{"compound": "Co8O9", "space_group": "P3m1", "method": "r2SCAN+U", "ΔHf [eV per atom]": -1.10}
{"compound": "Li₈Sr₃Ca₃Si₄N₁₂", "space_group": "P1, No. 1", "method": "PBEsol ΔSCF, scaled to measurement", "estimated E_abs (Ce³⁺, lowest 4f→5d) [eV]": 1.81}
{"compound": "V₉Te₈", "space_group": "P1, No. 1", "method": "r2SCAN+rVV10", "ρ [g cm⁻³]": 6.40, "signed distance to the hull of all other phases (positive above) [meV per atom]": 67, "crystal binding energy relative to isolated atoms [eV per atom]": 4.32}
{"compound": "Sr₃Fe₂O₆", "space_group": "R3̄c, No. 167", "method": "r2SCAN+U", "elastic shear modulus [GPa]": 64, "tensile modulus [GPa]": 164}
{"compound": "Ba₂Sc₂O₅", "space_group": "Pc, No. 7", "method": "r2SCAN", "magnetic moment per atom [μ_B/atom]": 0.00}
{"compound": "Ti4Sb2S11", "space_group": "P3", "method": "QSGW", "calculated band gap [eV]": 0.24}
{"compound": "AgCu3I4", "space_group": "P-43m", "system": "(211) surface", "method": "r2SCAN", "remark": "perhaps lowered by a distortion", "surface formation energy [J/m^2]": 0.14}
{"compound": "(100)-oriented SrHfO₃ surface", "space_group": "Pnma, No. 62", "method": "r2SCAN+rVV10", "surface formation energy [J/m^2]": 1.65}